First-principles data

We ran PET-OMAD-S+D3(BJ) (machine-learned potential) on KSbSr (P4/nmm) and found that its elastic constant C44 is 4.95 GPa, its Poisson's ratio (Hill average) is 0.294, its longitudinal speed of sound in a polycrystal is 2.899 km/s, its transverse speed of sound in a polycrystal is 1.565 km/s and its elastic Debye temperature is 152.4 K. When NbTaTi (P3m1) is calculated with MACE-MPA-0 (machine-learned potential), the elastic constant C44 is 28.96 GPa, the Poisson's ratio (Hill average) is 0.405, the longitudinal speed of sound in a polycrystal is 4.321 km/s, the transverse speed of sound in a polycrystal is 1.730 km/s and the elastic Debye temperature is 223.4 K. In the lab, NbTaTi (alloy, Im-3m) shows a Debye temperature of 222 K (calorimetric, T³ term of normal-state heat capacity). When Fe6Ni2PdPt (P4mm) is calculated with MACE-MPA-0 (machine-learned potential), the elastic constant C44 is 103.1 GPa, the Poisson's ratio (Hill average) is 0.340, the longitudinal speed of sound in a polycrystal is 4.906 km/s, the transverse speed of sound in a polycrystal is 2.414 km/s and the elastic Debye temperature is 346.1 K. We ran MACE-MPA-0+D3(BJ) (machine-learned potential) on antimony selenoiodide (P63mc) and found that its elastic constant C44 is 8.19 GPa and its Poisson's ratio (Hill average) is 0.299. We ran Stillinger-Weber (force field) on Cd3Hg4Se2Te5 (R3m) and found that its elastic constant C44 is 16.25 GPa, its Poisson's ratio (Hill average) is 0.322, its longitudinal speed of sound in a polycrystal is 3.110 km/s, its transverse speed of sound in a polycrystal is 1.592 km/s and its elastic Debye temperature is 167.1 K. We ran r²SCAN on Eu4MgSr (P4/mmm) (using the SrCa4Mg cell parameters) and found that its elastic constant C44 is 14.35 GPa, its largest spin moment on one atom is 7.511 μB, its Poisson's ratio (Hill average) is 0.261, its longitudinal speed of sound in a polycrystal is 2.407 km/s, its transverse speed of sound in a polycrystal is 1.369 km/s and its elastic Debye temperature is 131.1 K. When Cd5Hg3Se6Te2 (R3m) is calculated with PET-MAD-S 1.6 (machine-learned potential), the elastic constant C44 is 11.87 GPa, the Poisson's ratio (Hill average) is 0.355, the longitudinal speed of sound in a polycrystal is 3.141 km/s, the transverse speed of sound in a polycrystal is 1.488 km/s and the elastic Debye temperature is 159.2 K. When AsCsKNa (P-3m1) (using the CsKNaP cell parameters) is calculated with SevenNet-l3i5 (machine-learned potential), the elastic constant C44 is 10.24 GPa, the Poisson's ratio (Hill average) is 0.292, the longitudinal speed of sound in a polycrystal is 3.235 km/s, the transverse speed of sound in a polycrystal is 1.754 km/s and the elastic Debye temperature is 178.2 K. When TiW2Mo4Al (R-3m) (R-3m order with 50% unlike pairs) is calculated with EAM (force field), the elastic constant C44 is 88.59 GPa, the highest zone-centre vibration of the computed cell is 282.9 cm⁻¹, the energy relative to the R-3m order with 100% unlike pairs is -46.27 meV/atom, the Poisson's ratio (Hill average) is 0.299, the longitudinal speed of sound in a polycrystal is 5.588 km/s and the transverse speed of sound in a polycrystal is 2.990 km/s. We ran PET-OMat-S (machine-learned potential) on CoFe6Mn2Ni3 (P4mm) and found that its elastic constant C44 is 112.8 GPa, its Poisson's ratio (Hill average) is 0.285, its longitudinal speed of sound in a polycrystal is 5.584 km/s, its transverse speed of sound in a polycrystal is 3.063 km/s and its elastic Debye temperature is 454.7 K. We ran PET-OMAD-S+D3(BJ) (machine-learned potential) on La2GeBr2 (P-3m1) (remark: doubtful: it relaxed to a cell whose proportions differ from the given one's by over 8%) and found that its elastic constant C44 is 28.21 GPa and its Poisson's ratio (Hill average) is 0.317. When ordered Ta0.5Nb0.5Zn3 (P4/mmm) is calculated with SevenNet-l3i5 (machine-learned potential), the elastic constant C44 is 58.93 GPa, the Poisson's ratio (Hill average) is 0.356, the longitudinal speed of sound in a polycrystal is 4.592 km/s, the transverse speed of sound in a polycrystal is 2.170 km/s and the elastic Debye temperature is 292.8 K.